Simulation summary

When TiNi (P21/m) is measured, the volume is 13.68 Å³/atom (diffraction). Calculations on tetragonal nitinol (TiNi) [P4/mmm] with DFT (PBE) yield a V/N of 13.6 Å^3/atom.
Calculations on trigonal WSSe [P-3m1] with optB88-vdW (remark: doubtful: it includes the strain energy of another functional's geometry) yield a formation energy from the elements of -0.75 eV/atom.
Calculations on orthorhombic Ge$_2$As$_2$O [Cmc2$_1$] with MACE-MPA-0 (machine-learned potential) yield a Voigt–Reuss–Hill shear modulus of 20.90 GPa, a modulus of elasticity (Hill average) of 49.98 GPa, a highest Γ-point phonon frequency of the simulation cell of 529.1 cm-1, a Poisson's ratio (Voigt–Reuss–Hill average) of 0.196, a longitudinal acoustic velocity (polycrystalline average) of 3.462 km/s and a transverse wave speed c$_T$ in a polycrystalline solid of 2.129 km/s.
Calculations on a P atom occupying a Se lattice site ($\mathrm{P_{Se}}$) in 1T-tantalum diselenide [P-3m1] (biaxial ε$_∥$ = -3% on (0001), 25% P) with r2SCAN+rVV10 yield an average DOS within approximately ±0.4 eV of the Fermi level of 0.387 states/eV per atom.
With MACE-MPA-0 (machine-learned potential), we obtain for orthorhombic FeSbAs [Pmn2$_1$] a formation energy from the elements of -0.12 eV/atom.
With DFT (PBEsol), we obtain for the (0 1 0) surface of orthorhombic ordered MnP$_{0.5}$As$_{0.5}$ [Pmc2$_1$] (thickness t = 5.9 Å) an average DOS within approximately ±0.2 eV of the Fermi level of 0.814 states/eV per atom, a spin polarization near the Fermi level of 8.02 % and a max. atomic spin moment m$_s$ of 2.642 μB.
With HSE06 hybrid DFT, we obtain for monoclinic ordered Ga$_{0.8}$Al$_{0.2}$As$_{0.4}$P$_{0.4}$Sb$_{0.2}$ [Cm] (remark: doubtful: it includes the strain energy of another functional's geometry) a mixing energy relative to Ga$_4$AlAs$_4$Sb and Ga$_4$AlP$_4$Sb in the Cm structure of 2.045 meV per atom.
With PET-OMat-S (machine-learned potential), we obtain for monoclinic ordered MgSiAs$_{0.5}$P$_{1.5}$ [C2] a transverse wave speed c$_T$ in a polycrystalline solid of 3.477 km/s and an elastic-constant Debye temperature T$_D$ of 413.4 K.
With DFT (PBE), we obtain for the (0 0 1) surface of tetragonal intermetallic RuCu$_2$ [I4/mmm] (thickness t = 11.6 Å) a WF of 4.70 eV.
With DFT (PBE), we obtain for the (110) surface of Ni2MnIn [Fm-3m] (6.4 Å film) a total magnetic moment per atom of 1.08 μB per atom.
With r2SCAN meta-GGA, we obtain for the (1 1 0) surface of zinc-blende boron arsenide (thickness t = 15.2 Å) a mean nearest-neighbour (NN) spacing of 2.051 Å, a film thickness measured between the outermost atomic centers of 13.88 Å and a shortest interatomic contact of 2.000 Å.
Calculations on anti-Ruddlesden–Popper Ca$_4$Bi$_2$O with DFT (PBEsol) yield a theoretical maximum bandgap in the neighbourhood of the Fermi energy of 0.728 eV and a theoretical energy gap between occupied and unoccupied states of 0.728 eV.
With PBE+D3(BJ), we obtain for a neutral Mo vacancy (site 2 of 2) in TiMo2PtS8 [P3m1] (36-atom cell) an average DOS within approximately ±0.4 eV of the Fermi level of 0.470 states/eV per atom.
With DFT (PBEsol), we obtain for the (0 1 0) surface of orthorhombic silver copper sulfide (AgCuS) [Pnma] (thickness t = 4.0 Å) an E$_{vac}$ − E$_{CBM}$ of 3.02 eV.
With PET-OMAD-S+D3(BJ) (machine-learned potential), we obtain for Ag2BrCl [P4/mmm] a V/N of 20.7 Å^3/atom.
Calculations on an ultrathin sheet of ordered Sn$_{0.75}$Ge$_{0.25}$O with DFT-LDA yield a m$_e$* of 0.83 m₀.